DFT results

At the HSE level, Al₅Ga₂P₄As₃ (R3m) shows a computed band gap of 1.88 eV.

According to rVV10, urea (CH4N2O) (P-421m) has a hole mass (harmonic mean over directions) of 4.758 m_e.

According to GGA-PBEsol, Zn₆MgS₆Se (R3m) (+1% biaxial strain in the (0001) plane) has an electron effective mass of 0.16 m_e.

Measurements on CaWO4 (I41/a) find a shear modulus of 37.18 GPa (tetragonal, 295 K, Hill average of measured adiabatic single-crystal elastic constants), a Young's modulus of 96 GPa, a C11 of 152.3 GPa (1.5 K, ultrasound velocities), a C12 of 63.501 GPa (single crystal) and a C13 of 41 GPa (scheelite, single crystal, 298 K). At the r²SCAN level, tetragonal calcium wolframate shows a shear modulus (Hill average) of 38.09 GPa, a Young's modulus (Hill average) of 99.40 GPa, an elastic constant C11 of 152.3 GPa, an elastic constant C12 of 68.34 GPa and an elastic constant C13 of 47.99 GPa.